Simulation summary

Pd7SbAs2 [I4/mmm] was studied in r2SCAN, where its average volume per atom equals 17 A^3/atom.

Within r2SCAN, Sn3CuPt4La2 [P-4m2] is found to have an average volume per atom of 22 A^3/atom.

NpAlCdO6 [P-31c] was studied in r2SCAN, where its average volume per atom equals 12 A^3/atom.

Sn2ZnPtBa [P4/nmm] was studied in r2SCAN, where its average volume per atom equals 25 A^3/atom.

GdB6O12H3 [R3c] was studied in r2SCAN, where its average volume per atom equals 10 A^3/atom.

Measurements on SnInLi (F-43m) find a volume of 24.80 Å³/atom (diffraction). half-Heusler SnInLi was studied in r2SCAN, where its average volume per atom equals 25 A^3/atom.

Within r2SCAN, Co3Y2Si [R-3m] is found to have an average volume per atom of 16 A^3/atom.

SnAlAu2 [P2_1/m] was studied in r2SCAN, where its average volume per atom equals 19 A^3/atom.

Within r2SCAN+rVV10, Ag2BaGeSe2S2 [C2] is found to have an average volume per atom of 25 A^3/atom.

MnCd5Cl12 [C2/m] was studied in r2SCAN+U+rVV10, where its average volume per atom equals 24 A^3/atom.

Hf2ScMgN4 [Imma] was studied in r2SCAN, where its average volume per atom equals 11 A^3/atom.

Within r2SCAN, Al5Ba5P [P-6m2] is found to have an average volume per atom of 31 A^3/atom.

Ge2BrF4 [C2] was studied in r2SCAN+rVV10, where its average volume per atom equals 18 A^3/atom.

Within r2SCAN, In6ScCa [P4/mmm] is found to have an average volume per atom of 24 A^3/atom.

Within r2SCAN, Y2MgPd3Ge4 [P-4m2] is found to have an average volume per atom of 19 A^3/atom.

AuAg3La [P2_1/m] was studied in r2SCAN, where its average volume per atom equals 22 A^3/atom.

Experimentally, ThAs2 (P4/nmm) has a volume of 23.86 Å³/atom (diffraction). ThAs2 (thorium diarsenide) [P4/nmm] was studied in r2SCAN, where its average volume per atom equals 24 A^3/atom.

Within r2SCAN, Pu2CaBa3O9 [P-3m1] is found to have an average volume per atom of 16 A^3/atom.

PbSr3Te4 [Pmmm] was studied in r2SCAN+rVV10, where its average volume per atom equals 36 A^3/atom.

Ca2Ag4In3 [P-3m1] was studied in r2SCAN, where its average volume per atom equals 22 A^3/atom.

Within r2SCAN, GaPt3Y2Ge4 [P-4m2] is found to have an average volume per atom of 18 A^3/atom.

Within r2SCAN, K4OsO5 [C2] is found to have an average volume per atom of 18 A^3/atom.

AuZr4N2 [Cmcm] was studied in r2SCAN, where its average volume per atom equals 16 A^3/atom.

Within r2SCAN, Au4AgMg2La [R-3m] is found to have an average volume per atom of 21 A^3/atom.

MnNiCl4 [P2/m] was studied in r2SCAN+U+rVV10, where its average volume per atom equals 21 A^3/atom.

Within r2SCAN, AuPdBa2 [P4/mmm] is found to have an average volume per atom of 30 A^3/atom.

Within r2SCAN, CoCeKS3 [Cmcm] is found to have an average volume per atom of 25 A^3/atom.

In experiments on MoSr3N4 (Pbca), the volume is 18.28 Å³/atom (diffraction). Within r2SCAN, MoSr3N4 [Pbca] is found to have an average volume per atom of 18 A^3/atom.

Ni2ScCaSi4 [Amm2] was studied in r2SCAN, where its average volume per atom equals 16 A^3/atom.

Within r2SCAN, Pd2AgGa [P4/mmm] is found to have an average volume per atom of 15 A^3/atom.

PaSc2Rb2Se6 [C2/m] was studied in r2SCAN+rVV10, where its average volume per atom equals 31 A^3/atom.

Within r2SCAN, Zr4NiS8 [C2/m] is found to have an average volume per atom of 20 A^3/atom.